Calculated properties

Cu3Au-type Pd3Pb was studied in the RPA on formation and cohesion (on PBEsol's orbitals), where its RPA cohesive energy equals 3.71 eV per atom and its RPA-calculated E_form equals -0.35 eV per atom. As measured, it has a formation enthalpy of -118.4 kJ/mol (high-temperature direct synthesis calorimetry).
Within the RPA on formation and cohesion (on r2SCAN's orbitals), ordered Li4Sn0.5Si0.5 (I41/a) is found to have a RPA cohesive energy of 2.22 eV per atom.
Within the RPA on formation and cohesion (on PBEsol's orbitals), CaZnSi (P63/mmc) is found to have a RPA cohesive energy of 2.75 eV per atom and a RPA-calculated E_form of -0.44 eV per atom.
SrRh6As4 (P-6m2) was studied in the RPA on formation and cohesion (on PBEsol's orbitals), where its RPA cohesive energy equals 4.78 eV per atom.
titanium arsenide (TiAs) (P63/mmc) was studied in the RPA on formation and cohesion (on PBEsol's orbitals), where its RPA cohesive energy equals 4.57 eV per atom.
Rb2SeCl6 (Fm-3m) was studied in the RPA on formation and cohesion (on PBEsol's orbitals), where its RPA cohesive energy equals 2.38 eV per atom and its RPA-calculated E_form equals -1.26 eV per atom.
zirconium dialuminide (ZrAl2) (Fd-3m) was studied in the RPA on formation and cohesion (on PBEsol's orbitals), where its RPA cohesive energy equals 4.69 eV per atom.
Within the RPA on formation and cohesion (on PBEsol's orbitals), α-Rh2As is found to have a RPA cohesive energy of 5.00 eV per atom.
Within the RPA on formation and cohesion (on PBEsol's orbitals), manganese tetraphosphide (MnP4) (Cc) is found to have a RPA cohesive energy of 3.58 eV per atom.
Within the RPA on formation and cohesion (on PBEsol's orbitals), potassium bromate (KBrO3) (R3m) is found to have a RPA cohesive energy of 2.49 eV per atom and a RPA-calculated E_form of -0.68 eV per atom. Measurements on it find a formation enthalpy of -360.2 kJ/mol, or -0.7466 eV/atom (298 K).
TiTcSi (P-62m) was studied in the RPA on formation and cohesion (on PBEsol's orbitals), where its RPA cohesive energy equals 6.00 eV per atom.
NbBe12 (I4/mmm) was studied in the RPA on formation and cohesion (on PBE's orbitals), where its RPA cohesive energy equals 3.61 eV per atom and its RPA-calculated E_form equals -0.15 eV per atom. Experiment gives it a formation enthalpy of -125.52 kJ/mol (298.15 K).
Within the RPA on formation and cohesion (on PBEsol's orbitals), Ca2Pd2Zn (Immm) is found to have a RPA cohesive energy of 2.91 eV per atom and a RPA-calculated E_form of -0.67 eV per atom.
dicalcium stannide (Ca2Sn) (P63/mmc) was studied in the RPA on formation and cohesion (on PBEsol's orbitals), where its RPA cohesive energy equals 2.71 eV per atom.
BaBi3 (Pm-3m) was studied in the RPA on formation and cohesion (on PBEsol's orbitals), where its RPA cohesive energy equals 2.88 eV per atom and its RPA-calculated E_form equals -0.55 eV per atom.
Within the RPA on formation and cohesion (on PBEsol's orbitals), ZrAu3 (Pmmn) is found to have a RPA cohesive energy of 4.44 eV per atom.
Within the RPA on formation and cohesion (on PBEsol's orbitals), monoclinic double perovskite Sr2CaMoO6 is found to have a RPA cohesive energy of 5.37 eV per atom and a RPA-calculated E_form of -2.83 eV per atom.
Within the RPA on formation and cohesion (on PBEsol's orbitals), Y2CuSi3 (P6/mmm) is found to have a RPA cohesive energy of 4.80 eV per atom and a RPA-calculated E_form of -0.75 eV per atom.
RhAsO4 (I41md) was studied in the RPA on formation and cohesion (on PBEsol's orbitals), where its RPA cohesive energy equals 4.04 eV per atom.
Within the RPA on formation and cohesion (on PBEsol's orbitals), Ruddlesden–Popper Ba3Zr2O7 is found to have a RPA cohesive energy of 6.28 eV per atom.
Within the RPA on formation and cohesion (on PBEsol's orbitals), TiAl2 (Cmmm) is found to have a RPA cohesive energy of 4.02 eV per atom.
Within the RPA on formation and cohesion (on PBEsol's orbitals), RbLiCrO4 (P31c) is found to have a RPA cohesive energy of 4.28 eV per atom and a RPA-calculated E_form of -2.06 eV per atom.
LiBa2In (Fm-3m) was studied in the RPA on formation and cohesion (on PBEsol's orbitals), where its RPA cohesive energy equals 2.08 eV per atom.
YCu2As2 (P-3m1) was studied in the RPA on formation and cohesion (on PBEsol's orbitals), where its RPA cohesive energy equals 3.90 eV per atom.